Calculated properties

crystal & symmetry & case & method & remark & result & experiment \\
\hline
KSn2Cl5 & P21/c, #14 & - & HSEsol & - & formation energy -1.33 eV/atom & - \\
Mg2Mn3Fe7O16 & Pm, #6 & - & r²SCAN+U & - & largest atomic moment 4.11 μB; magnetisation 0.42 T; lead of parallel spins over the best other order -104 meV per magnetic atom & - \\
Cr2SiO4 & I41/amd, #141 & - & r²SCAN+rVV10 & - & net magnetic moment 0.00 μB/atom & - \\
Bi2Si3O9 & R3, #146 & - & DFT (PBE) & - & volume 18.3 Å³/atom & - \\
Be3As2 & I-42d, #122 & - & HSE06 hybrid DFT & - & calculated band gap 1.12 eV & - \\
Rb2S & P-62m, #189 & - & HSE06 hybrid DFT & - & calculated least direct gap 2.85 eV & - \\
Na2CaS2 & Pbcn, #60 & - & r²SCAN+rVV10 & - & density 2.00 g/cm³; energy above competing phases 153 meV/atom; cohesive energy 3.73 eV/atom & - \\
SmCuS2 & P21/c & - & r2SCAN meta-GGA & - & energy to give off solid S 0.97 eV per S atom; mass that the first step gives off as S 5.8 % & - \\
Be2CrO4H & P-3m1 & - & r²SCAN+rVV10 & - & net magnetic moment 0.00 μB/atom & - \\
FeO2 & I41/amd, #141 & - & r²SCAN+U & - & volume 11.7 Å³/atom & FeO2 (P1): volume 14.21 Å³/atom (diffraction) \\
LaAgSe2 & Amm2, #38 & - & HSEsol & - & calculated band gap 0.00 eV & - \\
NbW8Cr & R3m, #160 & - & r2SCAN meta-GGA & - & net magnetic moment 0.00 μB/atom & - \\
Cs2InCl5 & Cmcm, #63 & - & G₀W₀@r²SCAN & - & calculated excess of the least direct gap over the band gap by G0W0, before the exciton 0.04 eV & - \\
Li2BaEuSb2 & P-3m1, #164 & - & r2SCAN meta-GGA & - & bulk modulus 34 GPa & - \\
KNi2P2 & Cmcm & - & r²SCAN+rVV10 & - & net magnetic moment 0.00 μB/atom & - \\
Se4IBr & P1 & - & HSE06 hybrid DFT & - & calculated band gap 1.38 eV & - \\
BaBePH & P3m1, #156 & - & r2SCAN meta-GGA & - & density 4.25 g/cm³; energy above competing phases -8 meV/atom; cohesive energy 3.70 eV/atom & - \\
CsYS4 & P4/nbm, #125 & - & r²SCAN+rVV10 & - & density 3.84 g/cm³; energy above competing phases 2 meV/atom; cohesive energy 4.38 eV/atom & - \\
Mn2VO4 & C2/c, #15 & - & r2SCAN meta-GGA & the magnetic order is undecided & largest atomic moment 3.92 μB; magnetisation 0.00 T; lead of parallel spins over the best other order -46 meV per magnetic atom & - \\
pyrolusite (MnO2) & - & - & r²SCANh & - & net magnetic moment 0.00 μB/atom & - \\
Bi2IBr & C2/m, #12 & - & r²SCAN+rVV10 & - & volume 36.5 Å³/atom & - \\
LiNiFeO3 & Imm2, #44 & - & r²SCAN+U & - & volume 9.0 Å³/atom & - \\
Y2RuZn3 & Cmcm, #63 & - & r2SCAN meta-GGA & - & volume 18.1 Å³/atom & - \\
MnNiP & P4/nmm, #129 & - & r²SCAN+rVV10 & - & largest atomic moment 3.34 μB; magnetisation 0.00 T; size of the spin polarisation at Fermi level 0.0 %; lead of parallel spins over the best other order -190.7 meV per magnetic atom & - \\
Rb3NaCoH6 & R-3m & - & r2SCAN meta-GGA & - & volume 21.0 Å³/atom & - \\
Na2MoO4 & Fddd, #70 & - & r2SCAN meta-GGA & - & calculated band gap 4.57 eV & Na2MoO4 (Fd-3m): optical gap 4.57 eV (absorption edge from [F(R)hv]^2 plot, UV-Vis diffuse reflectance) \\
LaIrH6 & Pa-3, #205 & - & HSE06 hybrid DFT & - & calculated band gap 3.54 eV & - \\
Cs2KP & P63/mmc, #194 & start: r²SCAN & GW (G₀W₀@r²SCAN) & - & calculated band gap 0.84 eV & - \\
Ge2Si7Cl & R-3m, #166 & - & HSE06 hybrid DFT & - & calculated band gap 1.08 eV & - \\
Ru3Ga2Ge3 & P-1, #2 & - & r2SCAN meta-GGA & - & net magnetic moment 0.00 μB/atom & - \\
K2AgTaS4 & Fddd & - & r²SCAN+rVV10 & - & density 3.81 g/cm³; energy above competing phases -4 meV/atom; cohesive energy 4.39 eV/atom & - \\
YCr4Al8 & I4/mmm, #139 & - & DFT (PBE) & - & formation energy -0.23 eV/atom & - \\